Simulation summary

We ran r2SCAN on GaP (gallium phosphide) [R$\bar{3}$m] and found that its longitudinal speed of sound in a polycrystal is 6.209 km/s, its transverse speed of sound in a polycrystal is 3.701 km/s and its elastic Debye temperature is 444.7 K. Experiment gives GaP (F-43m) a longitudinal speed of sound of 6.32 km/s (298 K), a transverse speed of sound of 3.75 km/s and a Debye temperature of 435 K.

We ran MACE-MPA-0 (machine-learned potential) on TiC (titanium carbide) [Fm$\bar{3}$m] (at the lattice parameters of VC) and found that its longitudinal speed of sound in a polycrystal is 11.88 km/s, its transverse speed of sound in a polycrystal is 6.939 km/s and its elastic Debye temperature is 1102 K. Experimentally, unstrained TiC (Fm-3m) has a longitudinal speed of sound of 10.03 km/s (298 K), a transverse speed of sound of 6.1 km/s (ceramic, 96% dense, pulse-echo ultrasonic) and a Debye temperature of 935 K (single crystal, 295 K, from elastic constants, ultrasonic coherent pulse/cw velocities along [110]).

We ran MACE-MPA-0 (machine-learned potential) on B2 FeCo [Pm-3m] and found that its longitudinal speed of sound in a polycrystal is 6.648 km/s, its transverse speed of sound in a polycrystal is 3.697 km/s and its elastic Debye temperature is 540.6 K.

We ran r2SCAN+rVV10 on ZrNi3 [Pm-3m] and found that its longitudinal speed of sound in a polycrystal is 5.670 km/s, its transverse speed of sound in a polycrystal is 2.795 km/s and its elastic Debye temperature is 400.0 K.

We ran CHGNet 0.3.0 (machine-learned potential) on L12 Pt3In [Pm-3m] and found that its longitudinal speed of sound in a polycrystal is 3.468 km/s, its transverse speed of sound in a polycrystal is 1.058 km/s and its elastic Debye temperature is 140.7 K. Measurements on it find a Debye temperature of 272 K (Cu3Au type, calorimetric, extrapolated to 0 K).

We ran PET-OMat-S (machine-learned potential) on cubic BaFeO3 [Pm-3m] and found that its longitudinal speed of sound in a polycrystal is 5.989 km/s, its transverse speed of sound in a polycrystal is 3.523 km/s and its elastic Debye temperature is 493.6 K.

When antifluorite potassium hexabromorhenate is calculated with PET-OMat-S (machine-learned potential) (remark: not the ground state), the longitudinal speed of sound in a polycrystal is 2.072 km/s, the transverse speed of sound in a polycrystal is 1.067 km/s and the elastic Debye temperature is 110.2 K.

We ran SevenNet-l3i5 (machine-learned potential) on Ru$_2$NiAl [Fm$\bar{3}$m] and found that its longitudinal speed of sound in a polycrystal is 5.838 km/s, its transverse speed of sound in a polycrystal is 2.483 km/s and its elastic Debye temperature is 355.7 K.

When NaBi$_2$ [Fd$\bar{3}$m] is calculated with PET-OMAD-S (machine-learned potential), the longitudinal speed of sound in a polycrystal is 2.467 km/s, the transverse speed of sound in a polycrystal is 1.050 km/s and the elastic Debye temperature is 110.0 K.

When In$_4$NPAs$_2$ [P1] (P1 configuration, 58% heteroatomic pairs) is calculated with PET-OMat-S (machine-learned potential), the longitudinal speed of sound in a polycrystal is 4.227 km/s, the transverse speed of sound in a polycrystal is 2.286 km/s and the elastic Debye temperature is 260.0 K.

When PbCl2 [Fm-3m] is calculated with SevenNet-0 (machine-learned potential), the longitudinal speed of sound in a polycrystal is 2.937 km/s, the transverse speed of sound in a polycrystal is 1.324 km/s and the elastic Debye temperature is 143.8 K. Experiment gives PbCl2 (orthorhombic, Pnma) a longitudinal speed of sound of 2.698 km/s (single crystal, 298 K, isotropic Hill average from single-crystal elastic constants, Brillouin scattering), a transverse speed of sound of 1.323 km/s (298 K, isotropic Hill average from single-crystal constants, Brillouin scattering elastic constants) and a Debye temperature of 148.7 K (298 K, from elastic constants, from Hill average velocities, Brillouin scattering elastic constants).

When PtMn [P4/mmm] is calculated with PBEsol (remark: not the ground state), the longitudinal speed of sound in a polycrystal is 4.393 km/s, the transverse speed of sound in a polycrystal is 2.312 km/s and the elastic Debye temperature is 316.4 K.

We ran PBEsol on ordered AlP$_{0.75}$As$_{0.25}$ [Amm2] and found that its longitudinal speed of sound in a polycrystal is 7.220 km/s, its transverse speed of sound in a polycrystal is 4.027 km/s and its elastic Debye temperature is 483.6 K.

We ran PET-OMat-S (machine-learned potential) on Zn$_6$MnO$_8$ [Fm$\bar{3}$m] and found that its longitudinal speed of sound in a polycrystal is 6.088 km/s, its transverse speed of sound in a polycrystal is 3.056 km/s and its elastic Debye temperature is 463.0 K.

When Cs2NaFeF6 [Fm-3m] is calculated with CHGNet 0.3.0 (machine-learned potential), the longitudinal speed of sound in a polycrystal is 3.413 km/s, the transverse speed of sound in a polycrystal is 1.697 km/s and the elastic Debye temperature is 218.4 K.

We ran SevenNet-l3i5 (machine-learned potential) on antiperovskite Sr$_3$PbO and found that its longitudinal speed of sound in a polycrystal is 3.227 km/s, its transverse speed of sound in a polycrystal is 1.865 km/s and its elastic Debye temperature is 201.9 K.